First-principles data

Task: estimate the r2SCAN result for SmAg₂Ge₂ [I4/mmm] (remark: 4f moments left out).
Answer: magnetic moment 0.00 μ_B/atom

Q: What does r2SCAN give for Ca₂ZrTeO₆ [P2₁]?
A: The formation energy per atom is -2.74 eV atom⁻¹.

Task: estimate the r2SCAN result for ScMgAu [P6̄2m].
Answer: average volume per atom 20.1 A^3/atom

Q: What does DD-RSH-CAM with spin-orbit coupling give for orthorhombic AgInS₂?
A: The calculated energy band gap is 2.09 eV.
Measurements on AgInS2 (Pna21) find a band gap of 1.98 eV (300 K, polarized electroreflectance).

Task: estimate the PBE result for CuBe₂BS₄ [Pmn2₁].
Answer: calculated energy band gap 2.55 eV

Task: estimate the r2SCAN result for Li₂OsTaO₆ [Pc].
Answer: calculated density 7.86 g/cm3, energy above the convex hull of competing phases 15 meV/atom and cohesive energy per atom 5.84 eV atom⁻¹

Task: estimate the r2SCAN result for D019 Ni₃Sn.
Answer: average volume per atom 12.5 A^3/atom
As measured, it has a volume of 12.89 Å³/atom (diffraction).

Task: estimate the r2SCAN+rVV10 result for Sr3Cu2AuAs3 [Cmcm].
Answer: average volume per atom 22.8 A^3/atom

Task: estimate the r2SCAN result for CaGeSe₂ [R3̄m].
Answer: formation energy per atom -1.16 eV atom⁻¹

Task: estimate the r2SCAN+rVV10 result for PdCl₂ [C2/m].
Answer: strongest IR peak position 326 cm⁻¹, maximum IR mode intensity 191 km/mol per formula unit, ΣI_IR/V (all modes) 3.29 km/mol per Å³, ratio of strongest-line to total infrared intensity (I_max/I_tot) 85 % and highest Γ-point phonon frequency without LO–TO splitting 326 cm⁻¹

Task: estimate the r2SCAN result for NaCaP [F4̄3m].
Answer: formation energy per atom -1.00 eV atom⁻¹

Task: estimate the r2SCAN result for Pa₃BiN [Pm3̄m].
Answer: bulk modulus B0 133 GPa